Computed values

PBEsol gives tetragonal Sr2MgRhO6 (I4/m, #87) (remark: not the ground state; doubtful) an atomic volume of 12.0 Å³/atom. PBEsol predicts that trigonal HgBi2 (P-3m1, #164) (remark: doubtful: it relaxed to a cell whose proportions differ from the given one's by over 8%) has an atomic volume of 30.9 Å³/atom. HSE06 gives orthorhombic MgCdZnTe3 (Imm2, #44) an atomic volume of 32.6 Å³/atom. r2SCAN+rVV10 gives HfCoAl (P-62m) an atomic volume of 15.0 Å³/atom. PBEsol gives tetragonal V7Co (I4/mmm, #139) an atomic volume of 12.4 Å³/atom. PBEsol gives orthorhombic Nb4N3 (Fmmm, #69) an atomic volume of 11.7 Å³/atom. PET-OMat-S (machine-learned potential) gives tetragonal Pt4NiAu (P4/mmm, #123) an atomic volume of 15.2 Å³/atom. vdW-DF-C09 predicts that W6PdIr (Pm-3) has an atomic volume of 15.5 Å³/atom. HSE06 predicts that monoclinic LiGaSSe (Cc, #9) has an atomic volume of 21.7 Å³/atom. PET-OMat-S (machine-learned potential) predicts that cubic Ti6In2N (Fm-3m, #225) has an atomic volume of 16.3 Å³/atom. PBEsol predicts that orthorhombic Nb4W2SiGe3 (Amm2, #38) has an atomic volume of 15.7 Å³/atom. MACE-MPA-0 (machine-learned potential) gives monoclinic HfZrPt16 (C2/m, #12) an atomic volume of 16.1 Å³/atom. PBEsol predicts that LuScCu2O2S2 (P4mm) has an atomic volume of 13.7 Å³/atom. HSE06 gives rhombohedral YMo3WCu3O12 (R-3, #148) an atomic volume of 11.0 Å³/atom. HSE06 predicts that orthorhombic AlGa3Sb2As2 (Amm2, #38) (remark: doubtful: two programs disagree under PBEsol) has an atomic volume of 27.3 Å³/atom. PBEsol gives BaLaNiRuO6 (I-4) an atomic volume of 12.2 Å³/atom. PBEsol predicts that GaB7In4P8As4 (Fmm2) has an atomic volume of 16.8 Å³/atom. PBEsol predicts that Sr2PdLiAs2 (Amm2) has an atomic volume of 23.1 Å³/atom. r²SCAN predicts that monoclinic Ca2C2At (C2/c, #15) has an atomic volume of 23.4 Å³/atom. PBEsol predicts that tetragonal LuPO4 (I4_1/a, #88) has an atomic volume of 10.3 Å³/atom. In the lab, LuPO4 (I41/amd) shows a volume of 11.40 Å³/atom (diffraction). PBEsol predicts that hexagonal LaSeF (P6_3/mmc, #194) has an atomic volume of 20.5 Å³/atom. r²SCAN predicts that tetragonal Mg8Ga2SnPb (I4/mmm, #139) has an atomic volume of 24.2 Å³/atom. PBEsol gives triclinic Cs2Rb2AgAu3S2Se2 (P1, #1) (remark: doubtful: it relaxed to a cell whose proportions differ from the given one's by over 8%) an atomic volume of 36.2 Å³/atom. PBEsol predicts that cubic MnRuNiGa (F-43m, #216) has an atomic volume of 12.5 Å³/atom. PET-OMat-S+D3(BJ) (machine-learned potential) predicts that monoclinic In4As3PS8Se8 (C2, #5) has an atomic volume of 26.2 Å³/atom. r²SCAN predicts that monoclinic Zr5NbC6 (C2/m, #12) has an atomic volume of 12.7 Å³/atom. HSE06 predicts that orthorhombic CsNa2H3 (Immm, #71) has an atomic volume of 19.8 Å³/atom. r²SCAN gives monoclinic Nb3CoRh2 (C2/m, #12) an atomic volume of 15.1 Å³/atom. MACE-MPA-0 (machine-learned potential) gives orthorhombic SnO (P2_12_12_1, #19) an atomic volume of 21.3 Å³/atom. Experimentally, SnO (P4/nmm) has a volume of 18.13 Å³/atom (296 K, diffraction). PBEsol predicts that monoclinic Ca4AlGa3As4O4 (Cm, #8) has an atomic volume of 18.5 Å³/atom. HSE06 gives monoclinic Cu3AgCd2Si2Te8 (C2, #5) an atomic volume of 29.1 Å³/atom. SevenNet-l3i5+D3(BJ) (machine-learned potential) predicts that rhombohedral CdCl2 (R-3m, #166) has an atomic volume of 24.9 Å³/atom. When CdCl2 (R-3m) is measured, the volume is 24.94 Å³/atom (diffraction).